Calculated properties

Task: estimate the G0W0 from r2SCAN result for scheelite-type strontium tungstate.
Answer: theoretical fundamental band gap from G₀W₀ 7.06 eV

Q: What does G0W0 from r2SCAN give for Cs2LiGaAs2 (Ibam)?
A: The theoretical fundamental band gap from G₀W₀ is 2.11 eV.

Task: estimate the G0W0 from r2SCAN result for GaAl3N4 (Cm).
Answer: theoretical fundamental band gap from G₀W₀ 5.54 eV
Experimentally, Al0.75Ga0.25N (alloy, wurtzite, P63mc) has a band gap of 5.25 eV (film, 300 K, deep-UV photoluminescence).

Q: What does G0W0 from r2SCAN give for CsBa3O(N3)2F3 (C2/m)?
A: The theoretical fundamental band gap from G₀W₀ is 5.19 eV.

Q: What does G0W0 from r2SCAN give for aluminum arsenate (AlAsO4) (I41md)?
A: The theoretical fundamental band gap from G₀W₀ is 3.80 eV.

Task: estimate the G0W0 from r2SCAN result for RbB5C (P4/m).
Answer: theoretical fundamental band gap from G₀W₀ 2.23 eV

Task: estimate the G0W0 from r2SCAN result for V2W8Mo2O35 (C2).
Answer: theoretical fundamental band gap from G₀W₀ 3.24 eV

Q: What does G0W0 from r2SCAN give for RbClO4 (I41/amd)?
A: The theoretical fundamental band gap from G₀W₀ is 9.88 eV.

Task: estimate the G0W0 from r2SCAN result for CsMgAs (P4/nmm).
Answer: theoretical fundamental band gap from G₀W₀ 2.33 eV

Task: estimate the G0W0 from r2SCAN result for SnTeO4F2 (Pbcn).
Answer: theoretical fundamental band gap from G₀W₀ 4.36 eV

Task: estimate the G0W0 from r2SCAN result for La3O3(OH)Se (R-3m).
Answer: theoretical fundamental band gap from G₀W₀ 4.31 eV

Task: estimate the G0W0 from r2SCAN result for RbBa2PCl2 (P-3m1).
Answer: theoretical fundamental band gap from G₀W₀ 2.71 eV

Task: estimate the G0W0 from r2SCAN result for HgBeO2 (I-4m2).
Answer: theoretical fundamental band gap from G₀W₀ 2.08 eV

Task: estimate the G0W0 from r2SCAN result for ordered BaTe0.5S0.5 (R-3m).
Answer: theoretical fundamental band gap from G₀W₀ 3.08 eV

Task: estimate the G0W0 from r2SCAN result for GaTi4Ge2SbO16 (Pmma).
Answer: theoretical fundamental band gap from G₀W₀ 1.85 eV

Task: estimate the G0W0 from r2SCAN result for Zn2Sc2O5 (R3m).
Answer: theoretical fundamental band gap from G₀W₀ 4.68 eV